When ordered NaTa₀.₅Nb₀.₅O₃ (space group R3̄) is calculated with SevenNet-l3i5 (machine-learned potential) (remark: doubtful: the cell is unstable against strain in DFT), the elastic constant C44 is 31.29 GPa, the Poisson's ratio (Voigt–Reuss–Hill average) is 0.316, the longitudinal wave speed cL in a polycrystal is 5.996 km s⁻¹, the polycrystalline transverse sound velocity is 3.113 km s⁻¹ and the θD from elastic constants is 449.2 K.
When B₄Fe₅Mn₅Si₂ (space group Cm) (-2% biaxial strain in the (001) plane) is calculated with GGA-PBEsol, the a is 7.606 Å, the lattice parameter b is 9.919 Å, the c-axis lattice parameter is 5.473 Å, the theoretical density is 7.310 g cm⁻³, the mean NN distance is 2.077 Å and the shortest Fe–neighbor distance in the first coordination shell is 2.084 Å.
We ran vdW-DF-cx on AuIn₂ (space group R3m) and found that its calculated band gap is 0.00 eV. Experimentally, AuIn2 (Fm-3m) has a band gap of 0 eV (a metal, no gap).
We ran GGA-PBE on AsBaNi₂P (space group P4mm) (-1.6% uniaxial strain along [110]) and found that its mean lateral strain ε_lat is 0.636 %.
We ran SevenNet-l3i5+D3(BJ) (machine-learned potential) on As₂CaMg₂ (space group P3̄m1) and found that its volume is 22.7 Å^3/atom. Measurements on As2CaMg2 (P-3m1) find a volume of 23.26 Å³/atom (diffraction).
We ran GGA-PBE on CoSiTi (space group Pnma) (-1.5% uniaxial strain along [010]) and found that its volume is 13.0 Å^3/atom.
We ran GGA-PBE on B₄Co₂FeNi (space group Pm) (-1.5% biaxial strain in the (100) plane) and found that its net magnetization is 0.03 μB per atom.
We ran PBE+U on CrNaO₃Tl (space group Pna2₁) and found that its volume is 16.0 Å^3/atom.
We ran GGA-PBE on Ca₂KO₆Os (space group Fm3̄m) and found that its net magnetization is 0.06 μB per atom.
We ran GGA-PBEsol on ordered Hf₀.₈Ti₀.₂C (space group Immm) (-0.8% biaxial strain in the (100) plane) and found that its volume is 11.7 Å^3/atom.
We ran GGA-PBEsol on Fe₂O₁₄P₄Sr (space group P1̄) (remark: not the ground state) and found that its largest Fe–ligand distance in the first coordination shell is 2.118 Å.
When CN₂TeZn₆ (space group Pmn2₁) is calculated with PET-MAD-S 1.6 (machine-learned potential), the enthalpy of formation is 0.17 eV atom⁻¹.
We ran r²SCAN on AuIn₄Ni₇ (space group P2/m) (+3% shear strain between [100] and [010]) and found that its electronic density of states near the Fermi level (within about 0.4 eV) is 0.664 states/eV per atom, its total energy per atom referenced to zero strain is 1.501 meV/atom and its shearing stress is 1.072 GPa.
We ran GGA-PBE on NiV₂ (space group Fm3̄m) (at 12 GPa) and found that its volume is 13.6 Å^3/atom.
When MnVBiSb (space group P3m1) (at 2 GPa) is calculated with GGA-PBEsol, the electronic density of states near the Fermi level (within about 0.2 eV) is 0.887 states/eV per atom, the spin polarization near EF is 36.64 % and the largest on-site spin moment is 2.958 Bohr magnetons.
We ran PW91 on GeMnPd₂ (space group Fm3̄m) (on the lattice of MnCo2Ge) and found that its net magnetization is 0.87 μB per atom. In experiments on unstrained GeMnPd2 (L2_1, Fm-3m), the saturation moment per atom is 0.8 μB (additional phase present).